ordered Mg₀.₅Cd₀.₅Ag in Fm3̄m, neutral cadmium-on-silver antisite, 32-atom cell, chemical potentials of the pure elements by RPBE (remark: doubtful: it includes the strain energy of another functional's geometry) -> ΔE_f 0.4 eV
BaMnAu₂ in P4/mmm by RPBE -> N(E) within ~0.2 eV of E_F 0.653 states/eV per atom, Fermi-surface average of v_F 4.714 10⁵ m/s, degree of spin polarisation around E_F -42.94 %, highest spin moment of any atom 3.934 μ_B
orthorhombic GeS in Pnma by LDA (VWN) -> calculated electronic band gap 1.0 eV [expt.: band gap = 1.59 eV (single crystal, room-temperature absorption)]
(112̄0)-oriented HgZn₂Te₃ surface in P3m1, 8.8 Å thin film by PBEsol -> mean nearest-neighbor separation 2.624 Å, z_max − z_min of the slab's atomic positions 7.537 Å, shortest interatomic distance 2.579 Å
TaWN₂ in P3m1 by PBEsol -> enthalpy of formation -0.5 eV/atom
(001)-oriented alpha-Sr₂VO₄ surface in I4/mmm, 18.8 Å thin film by r2SCAN+rVV10 -> WF 2.0 eV
FePd in R-3m, (11-20) surface, 8.2 Å film by PBE -> WF 4.4 eV
ordered PtS₀.₅Se₁.₅ in P3̄m1 by PBE -> N(E) within ~0.4 eV of E_F 0.236 states/eV per atom
RuIr in P6̄m2, neutral iridium vacancy, Ru-rich environment, 36 atoms per supercell by PBE (remark: doubtful: it includes the strain energy of another functional's geometry) -> ΔE_f 1.5 eV
CaCN2 in R-3m, (11-20) surface, 9.3 Å film by PBE -> surface energy 0.6 J/m2
α-GeSe in Pnma, sheet, 3 layers by PBE -> electron affinity (EA) 3.6 eV [expt.: GeSe (Pnma): electron affinity = 4.27 eV (ionisation energy less the band gap)]
Pt5InPb in P4/mmm, neutral In-on-Pt antisite (12-fold site), 28-atom cell by PBE -> average outward movement of the atoms coordinating the defect site 0.015 Å, maximum displacement of a host atom from its unrelaxed position 0.119 Å
Fe₃Pt₃Sb₂As in P6̄ by r2SCAN -> total magnetic moment per atom 1.0 μB per atom
V₂B₃ in Cmcm by PBE -> volume 8 Å³ per atom [expt.: volume = 8.41 Å³/atom (diffraction)]
(001)-oriented alpha-cristobalite SiO₂ surface in P4₁2₁2, 21.1 Å thin film by HSE06@PBE -> calculated electronic band gap 5.7 eV [expt.: SiO2 (P3221): optical gap = 8.5 eV (the onset of absorption, not the exciton's peak, at 80 K, by optical absorption, on a single crystal)]
ordered Mg₀.₈Zn₀.₂O in Immm by PBE -> cell length a 3.019 Å, lattice constant b 4.263 Å, cell parameter along the c axis 15.08 Å, density 4.151 g/cc, mean nearest-neighbor separation 2.122 Å, average nearest-neighbor distance around Zn (CN = 6) 2.156 Å